| Compound | Symmetry | lab value | Functional | Result |
|---|---|---|---|---|
| Nb2ReIr | Fm-3m | - | r2SCAN meta-GGA | elastic shear modulus 45 GPa; E-modulus 127 GPa |
| NiZrI6 | R3 | - | r2SCAN+rVV10 | layer exfoliation energy 13.5 meV/Å^2; exfoliation energy without dispersion correction 2.5 meV/Å^2 |
| LaBi2O4Cl | P4/mmm | - | r2SCANh | atomic volume 17.8 Å^3/atom |
| trigonal lithium hexafluorozirconate | - | volume = 11.09 Å³/atom (diffraction) | r2SCAN0 | atomic volume 10.8 Å^3/atom |